Simulation summary

DFT (PBEsol) predicts that BaSrI3Cl (R3m) has an E_f of -2.1 eV per atom.

DFT-LDA gives Al2Se2S (Cm, No. 8) (remark: doubtful: it includes the strain energy of another functional's geometry) a mixing enthalpy with respect to P3m1 Al2Se3 and P3m1 Al2S3 of 5.552 meV per atom.

DFT (PBEsol) predicts that Cd2ZnSeTe2 (I-4m2, No. 119) has a volume per atom of 30 A^3/atom.

DFT (PBEsol) gives Ba2MgTe2I2 (I4/mmm, No. 139) a calculated band gap Eg of 1.1 eV.

r2SCAN meta-GGA predicts that InBi (indium bismuthide) (P4/nmm, No. 129) ((001)-plane biaxial strain: +2.4%) (remark: doubtful: it relaxed to a cell whose proportions differ from the given one's by over 8%) has a calculated band gap Eg of 0.0 eV.

DFT (PBEsol) predicts that NaBiS2 (sodium bismuth sulfide) (R3m, No. 160) has a lowest zone-center optical phonon frequency (negative if imaginary) of 84.93 cm-1, a direction-averaged optical dielectric constant of 8.532, a mean phonon thermal conductivity κph at a temperature of 300 K of 1.997 W/m-K, a lattice contribution to the thermal conductivity normal to the c axis at 300 K of 2.466 W/m-K, a lattice thermal conductivity parallel to c (300 K) of 1.059 W/m-K and a lattice thermal conductivity (κxx + κyy + κzz)/3 at 300 K with one isotope per element of 1.998 W/m-K.

r2SCAN meta-GGA gives HfNbCN (P-6m2, No. 187) a phonon contribution to the basal-plane electrical resistivity at 300 K of 35.00 μΩ cm, a phonon-limited electrical resistivity ρc at 300 K of 36.66 μΩ cm, a dimensionless electron–phonon coupling λel-ph of 0.262 and a conduction-electron mean free path at 300 K of 10.93 nm.

HSE06 hybrid DFT gives R-phase bismuth ferrite (-1% uniaxial strain parallel to [0001]) an a-axis length of 5.583 angstrom, a c lattice constant of 13.84 angstrom, a density ρ of 8.339 g/cc, a mean nearest-neighbour (NN) spacing of 2.005 angstrom, a d_min(Bi–first shell) of 2.241 angstrom and a maximum first-shell bond length around bismuth of 2.537 angstrom. Experimentally, unstrained BiFeO3 (R3c) has a = 5.578, c = 13.865 Å (powder XRD) and a density of 8.37 g/cm³.

r2SCAN meta-GGA gives LiZnPO4 (I-4) a density ρ of 3.372 g/cc, a mean nearest-neighbour (NN) spacing of 1.664 angstrom, an a-axis length of 4.716 angstrom, a c lattice constant of 7.408 angstrom and an average distance from the O site to its first coordination shell of 1.540 angstrom.

r2SCAN meta-GGA predicts that ZnAl5 (P-1, No. 2) (remark: doubtful: the cells may differ in a second way, such as a distortion that only some of them made, so their differences needn't come from the stated change) has a mean density of states in a window of roughly ±0.2 eV centred on EF of 0.339 states/eV per atom.

TASK predicts that Sr6S5Se (C2/m, No. 12) (+2.25% biaxial strain parallel to (001), zero out-of-plane strain) has a calculated band gap Eg of 4.0 eV.

r²SCAN-L predicts that Ba4BiAsO8 (Cmmm, No. 65) (+1.5% uniaxial strain parallel to [100]) has a volume per atom of 17 A^3/atom.

optB88-vdW gives SrCaS4 (P2/c) a volume per atom of 25 A^3/atom.

HSE06 hybrid DFT predicts that D019 Ni3Sn ((0001)-plane biaxial strain: -0.8%) has a volume per atom of 12 A^3/atom. When unstrained Ni3Sn (P63/mmc) is measured, the volume is 12.89 Å³/atom (diffraction).

r2SCAN meta-GGA gives Ba2Sr3Pt (C2/m, No. 12) a volume per atom of 51 A^3/atom.

r²SCAN-L predicts that TiCu2Zn (Fm-3m, No. 225) has a volume per atom of 13 A^3/atom.